DFT results

Within GGA-PBE, In2Si2O7 in C2/m is found to have a density of 4.835 g/cm3, an average nearest-neighbour interatomic distance of 1.733 Å, a cell parameter a of 6.720 Å, a unit-cell parameter b of 8.753 Å, a length of lattice vector c of 4.765 Å and an angle between the a and c axes of the conventional cell of 102.9 deg. In the lab, it shows a density of 5112 kg/m³ and a = 6.626, b = 8.604, c = 4.707 Å (single crystal, 300 K, single-crystal X-ray diffraction, on the paper's own axes).